First-principles data

compound & space group & system & method & remark & result & expt. \\
\hline
Ca3Sc2O6 & I4/mmm & - & DFT-HSE06 & - & theoretical minimum direct energy gap 4.420 eV & - \\
Sc2Si4O11 & P-1 & at 6 GPa & HSE06+D3(BJ) & - & theoretical minimum direct energy gap 5.944 eV & - \\
CH3N3O2Se & P-1 & external pressure of 4 GPa & DFT (LDA) & - & theoretical minimum direct energy gap 3.441 eV & - \\
hafnium titanium selenide (HfTiSe4) & C2 & - & HSE06+D3(BJ) & - & theoretical minimum direct energy gap 0.597 eV & - \\
C16H4F6P2O2 & P-1 & - & SCAN0 & - & theoretical minimum direct energy gap 3.073 eV & - \\
BiAs3Se6 & P21/m & under biaxial strain of -1.5% in the (001) plane & B3LYP & - & theoretical minimum direct energy gap 1.812 eV & - \\
Al6In2As7P & P3m1 & - & DFT-r2SCAN & - & theoretical minimum direct energy gap 1.467 eV & - \\
YInGaScN4 & Pm & - & WC & - & theoretical minimum direct energy gap 1.841 eV & - \\
W3Se3S2Te & Cm & - & DFT (LDA) & - & theoretical minimum direct energy gap 1.230 eV & - \\
YTaO4 & Cmc21 & +1.5% uniaxial strain along [001] & DFT-HSE06 & - & theoretical minimum direct energy gap 5.284 eV & unstrained YTaO4 (C2/c): band gap 5.0 eV (transmittance) \\
AlGa2PAs2 & Imm2 & - & HSEsol & - & theoretical minimum direct energy gap 2.138 eV; hole effective mass (harmonic mean over directions) 0.203 m_0 & - \\
C28H14Cl2N4 & P-1 & - & M06-SX & - & theoretical minimum direct energy gap 0.491 eV & - \\
Cd3STe2 & P1 & - & DFT-HSE06 & - & theoretical minimum direct energy gap 1.063 eV & - \\
AuAgCaSiTe3Se & P1 & - & SCAN & - & theoretical minimum direct energy gap 1.284 eV & - \\
lanthanum fluoride (LaF3) & P63/mmc & - & DFT-HSE06 & - & theoretical minimum direct energy gap 9.481 eV; hole effective mass (harmonic mean over directions) 1.225 m_0 & LaF3 (P-3c1): band gap 9.7 eV \\
lanthanum aluminum hafnium oxide (La3Al15Hf5O37) & Cc & - & HISS & doubtful: the cells may differ in a second way, such as a distortion that only some of them made, so their differences needn't come from the stated change & theoretical minimum direct energy gap 6.589 eV & - \\
Ag2GeSTe2 & Cmc21 & under uniaxial strain of +0.8% in the [100] direction & DFT-HSE06 & - & theoretical minimum direct energy gap 0.880 eV; 50th-percentile optical transition energy 3.728 eV & - \\
nitronium nitrate (N2O5) & P63/mmc & external pressure of 2 GPa & DD-RSH-CAM & - & theoretical minimum direct energy gap 6.169 eV & - \\
Ca3SiO & Imma & - & LAK & - & theoretical minimum direct energy gap 0.460 eV & band gap 0.87 eV (powder, diffuse reflectance) \\
rhombohedral S & R-3 & +2.25% biaxial strain in the (0001) plane & DFT-r2SCAN & - & theoretical minimum direct energy gap 2.529 eV & - \\
C8H9NSe & P-1 & external pressure of 1 GPa & rev-vdW-DF2 & - & theoretical minimum direct energy gap 1.963 eV & - \\
TlSeS & P21/c & - & HSE12s & doubtful: the cell's symmetry or starting geometry may have kept it from a lower structure & theoretical minimum direct energy gap 1.567 eV & - \\
PbTa2O6 & Pmma & - & DFT-HSE06 & - & theoretical minimum direct energy gap 4.400 eV & - \\
C10F8 & P21/c & - & HSE06+D3(BJ) & - & theoretical minimum direct energy gap 4.015 eV & - \\